First-principles data

Calculations on ordered InP0.5As0.25Sb0.25 (P3m1, trigonal) with PET-OMat-S (machine-learned potential) yield a formation energy of -0.16 eV/atom.
Calculations on La3RhSe2 (I4/mmm, tetragonal) with HSE06 yield a volume of 28.0 Å³/atom.
Calculations on Nb3Ru5Ni4 (Pmmm, orthorhombic) (-1% (100) biaxial strain) with r²SCAN yield a volume of 13.3 Å³/atom.
Calculations on DyAgCu4 (F-43m, cubic) with PBEsol+U yield a density of states within about 0.2 eV of the Fermi level of 1.730 states/eV per atom, a spin polarisation near the Fermi level of -70.46 % and a largest spin moment on one atom of 4.931 μB.
With MACE-MPA-0 (machine-learned potential), we obtain for Rb2PdO2 (Immm, orthorhombic) a shear modulus (Hill average) of 13.82 GPa, a Young's modulus (Hill average) of 37.55 GPa, a Poisson's ratio (Hill average) of 0.359, a longitudinal speed of sound in a polycrystal of 3.419 km/s, a transverse speed of sound in a polycrystal of 1.605 km/s and an elastic Debye temperature of 201.0 K.
Calculations on C8H10N2O3 (Cc) with rVV10 (remark: without LO-TO splitting) yield a highest zone-center phonon of 3196 cm-1.
With r²SCAN, we obtain for tetragonal CsO2 (I4/mmm, tetragonal) (+1.2% (001) biaxial strain) (remark: without LO-TO splitting) a highest zone-center phonon of 1195 cm-1. When unstrained CsO2 (I4/mmm) is measured, the highest zone-centre phonon is 1136 cm⁻¹ (single crystal, Raman).
With PBEsol, we obtain for KLaSSe (R3m) a bulk modulus of 38 GPa.